DFT results

Crystal & Symmetry & Case & measured & Method & Remark & Volume [Å³/atom] \\
\hline
monoclinic ordered Hf0.5Zr0.5V5 & C2/m & (001)-plane biaxial strain: +1.6% & - & MACE-MPA-0 (machine-learned potential) & - & 15.2 \\
cubic IrAsSe & P2_13 & - & - & rev-vdW-DF2 & - & 18.1 \\
orthorhombic Mn2InGa2 & Cmmm & - & - & PET-OMat-S (machine-learned potential) & not the ground state & 16.4 \\
tetragonal ordered AlAs0.25Sb0.75 & P-4m2 & uniaxial strain ε = +2% along [100] & - & PBEsol & - & 27.9 \\
beta-gallium mononitride & - & - & GaN (P63mc): volume 11.52 Å³/atom (diffraction) & vdW-DF3-opt2 & - & 11.5 \\
tetragonal Ag6TaNbS8 & P-4m2 & - & - & r2SCAN-L & - & 28.4 \\
antifluorite dilithium telluride & - & - & volume 22.93 Å³/atom (diffraction) & HSE06 & - & 22.7 \\
trigonal HfTi2S6 & P-31m & (0001)-plane biaxial strain: -1% & - & r2SCAN+D3(BJ) & - & 19.9 \\
hexagonal Ti3CuN2 & P6_3/mmc & - & - & PET-MAD-S 1.6 (machine-learned potential) & - & 11.3 \\
monoclinic WTi2O6 & C2 & - & - & PET-OMat-S (machine-learned potential) & - & 21.7 \\
orthorhombic MgInAl & Imma & - & - & PET-OMAD-S (machine-learned potential) & - & 22.0 \\
rock-salt titanium(IV) carbide & Fm-3m & uniaxial strain ε = +0.5% along [110] & unstrained TiC (Fm-3m): volume 10.13 Å³/atom (diffraction) & GFN1-xTB (tight binding) & - & 9.8 \\
wurtz-stannite Ag2CdSiS4 & - & (010)-plane biaxial strain: -0.8% & - & r2SCAN+D4 & - & 21.8 \\
hexagonal RbBrF2 & P6_3/mmc & - & - & PBEsol & - & 26.9 \\
trigonal BaMgAg2V2O8 & P-3 & uniaxial strain ε = +0.75% along [1-100] & - & HSE06 & - & 13.7 \\
hexagonal CsYS2 & P6_3/mmc & - & - & r2SCAN & - & 29.1 \\
hexagonal TiPt2Ga & P6_3/mmc & - & - & rev-vdW-DF2 & - & 16.1 \\
monoclinic ZrVS4 & Cm & - & - & HSE06+D3(BJ) & - & 18.8 \\
Al2SnSe & I-42d & +1% biaxial strain in the (110) plane & - & TM & - & 26.7 \\
tetragonal EuCuSF & P4/nmm & - & volume 16.85 Å³/atom (diffraction) & SevenNet-l3i5 (machine-learned potential) & - & 16.6 \\
Rb2PdCdHgCl8 & Cm & - & - & r2SCAN+D3(BJ)-ATM & - & 26.7 \\
monoclinic Cd2Hg2ZnSTe4 & Cm & - & - & PBEsol & - & 30.8 \\
hexagonal Nb2ZnC & P6_3/mmc & (10-10)-plane biaxial strain: +1% & - & r2SCAN+rVV10 & - & 14.6 \\
trigonal CaTlO6Br & P312 & - & - & r2SCAN+D3(BJ)-ATM & - & 13.3 \\